Calculated properties

1. BaSrO4 [Cmmm], +1% biaxial strain in the (100) plane: LDA elastic strain energy 1.763 meV per atom, average in-plane stress (σxx + σyy)/2 (tensile > 0) 1.907 GPa
2. Ti4MgC2P [P-6m2]: PBEsol min. optical phonon freq. at Γ (imag. as negative) 103.8 cm^-1, phonon-induced electrical resistivity parallel to the basal plane at 300 K 22.66 uOhm cm, phonon-limited electrical resistivity ρc at 300 K 94.08 uOhm cm, EPC constant λ 0.360, electron MFP at 300 K 4.653 nm
3. Y2SH4 [R-3m]: PET-OMat-S+D3(BJ) (machine-learned potential) formation energy from the elements -1.16 eV per atom
4. LiHF [C2/m]: HSE06 (remark: doubtful: it includes the strain energy of another functional's geometry) formation energy from the elements -1.99 eV per atom
5. Al4GeSiO10 [Amm2]: HSE06 calculated min. direct gap 6.422 eV
6. Ga3AlNAs3 [Amm2]: r2SCAN mean atomic volume 19.7 Å^3/atom
7. Hf2TiSnC4 [P3m1]: MACE-MPA-0+D3(BJ) (machine-learned potential) elastic constant C44 44.12 GPa, νH 0.373, longitudinal sound velocity vl (polycrystalline) 4.772 km s⁻¹, vt (polycrystal) 2.146 km s⁻¹, elastic Debye temperature θD 293.9 K
8. RuGe2 [C2/m], P = 5 GPa: PBEsol (remark: without LO-TO splitting) highest phonon wavenumber at q = 0 (without LO–TO splitting) 349 cm^-1
9. Rb3Al2GaBi3H3 [R3]: TASK (remark: doubtful) hole effective mass (harmonic mean over directions) 0.148 m_e
10. Au6Pd [P4/mmm]: PBEsol intrinsic resistivity at 300 K 3.7 uOhm cm
11. ordered In0.4Ga0.6P0.8Sb0.2 [R3m], biaxially strained by +1.6% in the (0001) plane: r²SCAN+D3(BJ)-ATM calculated band gap 0.00 eV
12. Ti2TaPd [P4/mmm]: EAM (force field) bulk modulus 147 GPa
13. CsKLiSb [R3m]: r2SCAN (remark: doubtful: two programs disagree under PBEsol) mean atomic volume 41.8 Å^3/atom
14. hexagonal GaTe [P63/mmc], +5.4% shear strain between [11-20] and [1-100]: LDA (remark: without LO-TO splitting) highest phonon wavenumber at q = 0 (without LO–TO splitting) 291 cm^-1; vs lab value: GaTe (P63/mmc): highest zone-centre phonon 287.3 cm⁻¹ (film, 9 nm, Raman)
15. NaCu3SSe [P3m1]: PBEsol hole effective mass (harmonic mean over directions) 0.547 m_e, Hill-averaged shear modulus GH 12.74 GPa, aggregate Young's modulus Y (VRH) 32.67 GPa, elastic constant C11 52.92 GPa, elastic constant C12 24.48 GPa
16. LaSr2Ca3 [P4/mmm]: PET-MAD-S 1.6 (machine-learned potential) formation energy from the elements 0.05 eV per atom
17. BaLa2ZrO6 [R3]: mBEEF hole effective mass (harmonic mean over directions) 1.710 m_e
18. AlSb (aluminium antimonide) [P42/mnm]: r2SCAN (remark: without LO-TO splitting) highest phonon wavenumber at q = 0 (without LO–TO splitting) 333 cm^-1; vs lab value: AlSb (F-43m): highest zone-centre phonon 319 cm⁻¹ (infrared reststrahlen reflectivity)
19. TiMoPtAl3 [Amm2]: r²SCAN+SOC calculated band gap 0.00 eV
20. Cu3Ge (tricopper germanide) [Pm-3m]: PET-OMAD-S (machine-learned potential) mean atomic volume 12.2 Å^3/atom
21. RbAg3TeSe [P3m1]: PBEsol ω_max(Γ) of the simulation cell 253.4 cm^-1, hole effective mass (harmonic mean over directions) 0.477 m_e, Hill-averaged shear modulus GH 8.05 GPa, aggregate Young's modulus Y (VRH) 20.09 GPa, elastic constant C11 34.51 GPa, elastic constant C12 11.78 GPa
22. ZrPt2S2Te4 [P3m1], biaxially strained by +1.5% in the (0001) plane: BEEF-vdW density of states N(E) averaged over approximately EF ± 0.2 eV 0.452 states/eV per atom, elastic strain energy 2.981 meV per atom, average in-plane stress (σxx + σyy)/2 (tensile > 0) 1.169 GPa
23. Li2PdF3Cl [Amm2]: r2SCAN (remark: doubtful) hole effective mass (harmonic mean over directions) 1.042 m_e
24. ThNCl (thorium nitride chloride) [P4/nmm]: PBEsol static dielectric constant 22.6
25. hexagonal mercury oxide, +0.8% [0001] uniaxial strain: HSE06+D3 (remark: doubtful: two programs disagree under rVV10) calculated min. direct gap 2.825 eV
26. CoPdP [P4/nmm]: optB86b-vdW density of states N(E) averaged over approximately EF ± 0.2 eV 0.263 states/eV per atom
27. ordered Si0.5Ge0.125Sn0.375 [Amm2]: r2SCAN (remark: without LO-TO splitting) highest phonon wavenumber at q = 0 (without LO–TO splitting) 434 cm^-1
28. In2ZnGeN4 [Pm]: PBEsol formation energy from the elements -0.04 eV per atom
29. ZrTi3Pb2O4 [Amm2]: r²SCAN+rVV10 mean atomic volume 15.2 Å^3/atom
30. ordered Cd0.2Zn0.8O [R3m], biaxially strained by +3% in the (0001) plane: HSE06 (remark: without LO-TO splitting) highest phonon wavenumber at q = 0 (without LO–TO splitting) 568 cm^-1
31. CsLiTe [Pnma]: EV93 mean electronic dielectric constant ε∞ 3.777, orientationally averaged refractive index in the long-wavelength limit 1.943
32. Ca2AuAs [R3m]: LDA mean atomic volume 25.9 Å^3/atom